Crystal	Space group	System	Functional	Average volume per atom [Å3/atom]	experimental value
Hf2 N1 Zn1	No. 194	under 1.5 GPa pressure	SCAN+rVV10	14.9	-
Al4 Ca3 Ga2	No. 189	-	SCAN+rVV10	21.4	-
lithium niobite (LiNbO2)	-	under uniaxial strain of -1% in the [11-20] direction	MS0	9.4	unstrained LiNbO2 (P63/mmc): volume 9.66 Å³/atom (diffraction)
ordered AlAs0.2Sb0.8	No. 160	under 3 GPa pressure	HSEsol	26.3	-
Hf1 N1 O2 Y1	No. 24	-	r2SCAN meta-GGA	13.1	-
Ca1 O8 Te1 Zr2	No. 65	-	HSE06 hybrid DFT	12.7	-
MgHfSiO5	Cc	-	vdW-DF-C09	12.1	-
Au1 Ga1 Y1	No. 194	-	r2SCAN meta-GGA	20.8	-